DFT results

Calculations on Br3 La1 (Cmcm) with HSE06 yield a calculated Eg (direct) of 4.06 eV, a calculated band-gap energy (incl. SOC) of 3.70 eV and a calculated SOC-corrected minimum direct gap of 4.00 eV. Measurements on Br3 La1 (P63/m) find an optical gap of 5.4 eV (10 K, synchrotron luminescence excitation spectra) and a band gap of 5.9 eV. Calculations on Al1 Au2 Ca1 Ga1 (I-4m2) with r²SCAN yield a 400–700 nm absorption cross section per volume of a sphere in water in the small-particle limit of 25 μm²/μm³ and a 700–1350 nm absorption cross section per volume of a sphere in water in the small-particle limit of 4.1 μm²/μm³. Calculations on Br1 Cl3 Pb1 Sn1 (Cmcm) with r²SCAN+rVV10 yield a m*e (∥ layers) of 0.28 mₑ, an electron effective mass mn* (density of states) of 2.0 mₑ, an effective density of states for electrons at T = 300 K of 7.2e+19 cm^-3, a CB1–CB2 separation of 0.99 eV, a hole effective mass of 0.73 mₑ and an intralayer hole effective mass of 0.49 mₑ. With r²SCAN+rVV10, we obtain for Mo1 S2 Se6 W3 (P3m1) a pressure derivative of the band gap of -15.4 meV/GPa, a calculated slope of Eg versus the natural logarithm of volume of 0.61 eV, a calculated slope of the minimum direct gap vs. ln(V/V0) of -1.33 eV and a hydrostatic bulk modulus of 39.6 GPa.